- In4TeSeS2 [P3m1]: LDA cell volume per atom 27.6 Å³ per atom
- Y2TiCoO6 [Fm-3m]: PBEsol cell volume per atom 10.7 Å³ per atom
- Ta3W2Pt5 [P4/mmm], -2.25% biaxial strain in the (001) plane: PBE cell volume per atom 15.6 Å³ per atom
- Zn3In [Pm-3m]: LDA cell volume per atom 15.9 Å³ per atom
- TaRuS4 [P21/c], pressurized to 5 GPa: r2SCAN density of states N(E) averaged over approximately E_F ± 0.4 eV 0.417 states/eV per atom
- SrHfRu6Si4 [P6/mmm]: SevenNet-0 (machine-learned potential) frequency of the lowest Γ-point optical mode (negative values denote imaginary frequencies) -117.6 1/cm
- V2MoReSeS7, two-dimensional structure, at the lattice parameters of W2MoReSeS7: PBEsol average distance from each atom to its closest neighbor 2.355 angstrom, z_max − z_min of the atomic positions 3.252 angstrom, mean V-site bond distance (CN = 6) 2.340 angstrom
- TaSiC2 [P3m1], ordered P3m1 structure with 25% unlike-atom pairs: PBEsol lattice parameter a 3.213 angstrom, lattice constant c 10.89 angstrom, density ρ 7.950 g/cm^3, average distance from each atom to its closest neighbor 1.960 angstrom
- ordered SnSe0.75S1.25 [Cm]: PBEsol+D3(BJ)-ATM cell volume per atom 22.4 Å³ per atom
- rutile CoF2: PW91+U largest local spin magnetic moment μ_spin 2.743 Bohr magnetons [experiment: ordered moment = 2.57 μB (rutile, powder, for Co, neutron diffraction)]
- TiNbGe2Si2 [C2]: SevenNet-l3i5 (machine-learned potential) Voigt–Reuss–Hill shear modulus 77.05 GPa, VRH Young's modulus 195.0 GPa
- Sc4HfGeSi2O14 [Cm]: rSCAN CBM effective mass 2.36 mₑ
- CO2 [P6222]: PBE density ρ 2.960 g/cm^3, average distance from each atom to its closest neighbor 1.396 angstrom, lattice parameter a 4.286 angstrom, lattice constant c 4.655 angstrom, mean C-site bond distance (CN = 4) 1.396 angstrom [experiment: CO2 (dry ice, Pa-3): density = 1.563 g/cm³]
- ordered Ge0.25Si0.75 [P-4m2]: HSE06 theoretical band gap 0.96 eV
- CoNi3Ge2Si2 [Pm]: PBEsol mean Co-site bond distance (CN = 10) 2.492 angstrom
- WMoTe4 [P-6m2], at 1.5 GPa: r²SCAN+rVV10 CBM effective mass 0.45 mₑ
- MgYLuO4 [I4mm]: PBE cell volume per atom 12.0 Å³ per atom
- Pb2AlNbO6 [P4/mmm]: HSE06@PBE theoretical band gap 2.47 eV
- Au6In4SnBi [C2/m], biaxially strained by -3.6% in the (010) plane, cell otherwise fixed: PBE (remark: doubtful: a control may not isolate what it is meant to, or may not be quite as described) density of states N(E) averaged over approximately E_F ± 0.4 eV 0.385 states/eV per atom, strain-induced change in total energy 16.91 meV/atom, mean in-plane stress (negative in compression) -3.347 GPa
- HgInO2 [P4mm], on the lattice of AuInO2: PBE+D3(BJ) density of states N(E) averaged over approximately E_F ± 0.2 eV 0.353 states/eV per atom
- ordered As2Se1.5S1.5, two-dimensional structure: PBE (remark: doubtful) hole effective mass m_h* harmonically averaged over directions 1.054 mₑ
- CoPd3 [P4/mmm]: WC theoretical band gap 0.00 eV
- ordered Mg0.25Cd0.25Zn0.5O [I4/mmm]: MACE-MPA-0 (machine-learned potential) formation energy from the elements -1.65 eV atom⁻¹
- MnSiN2 [Pna21], (010) plane strained biaxially by -0.5%: PET-OMat-S (machine-learned potential) cell volume per atom 11.1 Å³ per atom [experiment: unstrained MnSiN2 (Pna21): volume = 10.83 Å³/atom (diffraction)]
- Sn2SbBr [P-6m2]: PBEsol density ρ 5.920 g/cm^3, average distance from each atom to its closest neighbor 3.097 angstrom, lattice parameter a 4.259 angstrom, lattice constant c 7.839 angstrom, mean Br-site bond distance (CN = 6) 3.247 angstrom
- Mg3CdO4 [Pm-3m]: GW (G₀W₀@PBEsol) theoretical band gap 2.85 eV
- CdSiO3 [Cm], at the lattice parameters of ZnSiO3: r2SCAN average distance from each atom to its closest neighbor 1.780 angstrom, d_avg (Cd site to first-shell neighbours) 2.155 angstrom
- β-Sn [I41/amd]: PBE cell volume per atom 28.4 Å³ per atom [experiment: volume = 27.06 Å³/atom (298 K, diffraction)]
- ordered Ba0.5Sr0.5HfO3 [P4/mmm]: PBEsol (remark: doubtful: it includes the strain energy of another functional's geometry) formation energy from the elements -3.50 eV atom⁻¹
- V2TaMoS8 [P-6m2], biaxially strained by +2.25% in the (0001) plane, cell otherwise fixed: PBE+D3(BJ) density of states N(E) averaged over approximately E_F ± 0.4 eV 0.404 states/eV per atom, spin polarization near the Fermi level -21.84 %, largest local spin magnetic moment μ_spin 0.821 Bohr magnetons, strain-induced change in total energy 12.75 meV/atom, mean in-plane stress (negative in compression) 5.221 GPa
- Sc2InN3 [I4/mmm]: PBEsol frequency of the lowest Γ-point optical mode (negative values denote imaginary frequencies) 133.7 1/cm
- Au2ZnO4 [I41/amd]: r2SCAN cell volume per atom 14.2 Å³ per atom